Computed values

Within r²SCAN+rVV10, Br7 Pb1 Rb8 [P-43m] is found to have a volume of 40.7 Å³/atom.
C6 Ta1 Zr5 [C2/c] was studied in r²SCAN, where its shear modulus equals 190 GPa and its Young's modulus equals 454 GPa.
Experiment gives Rh2 Y3 (I4/mcm) a band gap of 0 eV (a metal, no gap). Rh2 Y3 [P4/mbm] was studied in GGA-PBEsol, where its calculated band gap equals 0.00 eV.
The (2-10) surface of Fe2Cr4O15 [P1] was studied in r²SCAN+U+rVV10, where its surface energy equals 0.40 J/m2.
Within r²SCAN, cubic antiperovskite Mg<sub>3</sub>AsN is found to have a formation energy of -0.89 eV/atom.
ReAu5Bi3Sb9 [P-3] was studied in r²SCAN, where its net magnetic moment equals 0.00 μB/atom.
C12 Cs1 Mo3 O6 Ti12 [P-62m] was studied in r²SCAN, where its calculated band gap equals 0.00 eV.
Within r²SCAN, the point defect O<sub>i</sub> in Al1 Hf9 Si4 [I4/mcm] is found to have a binding energy of one added O atom of 5.02 eV, a volume that one added O atom takes up of 7.2 Å³ and a change of the cell's net moment with one O atom added of 0.00 μB.
Al5 Fe2 Hf2 Ir3 Os5 Ta2 Zr1 [C2] was studied in r²SCAN, where its shear modulus equals 139 GPa and its Young's modulus equals 352 GPa.
Within HSE, Mg3 O6 W1 [Ia-3] is found to have a calculated least direct gap of 5.06 eV, a density of 5.45 g/cm³ and an energy above competing phases of 41 meV/atom.
Within r²SCAN, Ga10 Pd1 Ti4 Zn1 [Immm] is found to have a formation energy of -0.47 eV/atom.
Within r²SCAN, a (101) slab of Bi1 Ca1 O6 Sr1 Ta1 [P2<sub>1</sub>] (remark: perhaps lowered by a distortion) is found to have a surface energy of 0.99 J/m2.
Within HSE06+D3, Cu3 O4 V1 [I-42m] is found to have a net magnetic moment of 0.00 μB/atom.
Within RPBE, Bi1 Sb3 Y4 [P6<sub>3</sub>/mmc] is found to have an adsorption energy of H less that of CO by RPBE of 0.75 eV.
Cu2 La4 O8 S1 Se2 [Ccce] was studied in HSEsol, where its calculated least direct gap equals 2.97 eV, its calculated band gap with spin-orbit coupling equals 2.88 eV, its density equals 6.30 g/cm³ and its energy above competing phases equals 26 meV/atom.
Within GGA-PBEsol, Ni12 Sn2 Te2 W1 [Amm2] is found to have a formation energy of -0.18 eV/atom.
Cr1 Mg1 O4 [Cmcm] was studied in HSE, where its calculated least direct gap equals 4.03 eV, its density equals 3.18 g/cm³ and its energy above competing phases equals 8 meV/atom.
Within r²SCAN+rVV10, Bi10 Mn1 Te7 [C2/m] is found to have a volume of 33.9 Å³/atom.
The (104) surface of Ti2WO [P4/nmm] was studied in r²SCAN, where its work function equals 4.31 eV.
In experiments on ScNbO4 (P2/c), the optical gap is 4.8 eV (from a fit with excitons, not a Tauc plot, at room temperature, by diffuse reflectance, on a powder). Within r²SCAN+rVV10, wolframite-type ScNbO<sub>4</sub> is found to have a calculated band gap of 3.99 eV.
Within HSE, In2 Se1 Sn1 [I-42d] is found to have a calculated least direct gap of 0.13 eV and a calculated band gap with spin-orbit coupling of 0.00 eV.
Au1 Mo4 Pd1 [P2/m] was studied in r²SCAN, where its density equals 12.05 g/cm³, its energy above competing phases equals 64 meV/atom, its cohesive energy equals 4.98 eV/atom and its states at Fermi level equals 0.60 per eV per atom.
Within optB86b-vdW, F6 Nb3 Se6 Si2 [P321] is found to have a density of 4.37 g/cm³, an energy above competing phases of 85 meV/atom and a states at Fermi level of 0.35 per eV per atom.
Within r²SCAN, a (110) slab of Gd2 O7 Pd2 [Fd-3m] is found to have an ionization energy of 5.56 eV.
Within HSE, Ba1 F2 Ga2 Ge2 Mg2 O10 Zn1 [C2] is found to have a calculated band gap of 4.91 eV.
Within r²SCAN, Co1 Ir1 P4 [P2<sub>1</sub>] is found to have a formation energy of -0.64 eV/atom.
In experiments on Cu2 S3 Si1 (phase not stated), the band gap is 2.56 eV. Cu2 S3 Si1 [P4<sub>2</sub>/mnm] was studied in HSE, where its calculated band gap equals 2.75 eV.
The (001) surface of Cu8As15TeO48 [C2] (slab: large) was studied in RPBE (remark: relaxed again to a volume 11% larger than its try's), where its adsorption energy of OOH by RPBE equals 3.99 eV.
Within r²SCAN+U+rVV10, a (001) slab of Ge1 O5 W1 [P4/n] is found to have an ionization energy of 9.15 eV.
A (110) slab of Ag1 Na2 Sb1 [Cmcm] was studied in r²SCAN+rVV10, where its surface energy equals 0.46 J/m2.
Within r²SCAN, a (11-20) slab of Te17 V18 [P-6m2] (slab: large) is found to have an adsorption energy of H by r2SCAN of -1.03 eV.
Cr1 Ge1 Te3 [R-3] was studied in r²SCAN+rVV10, where its formation energy equals -0.30 eV/atom.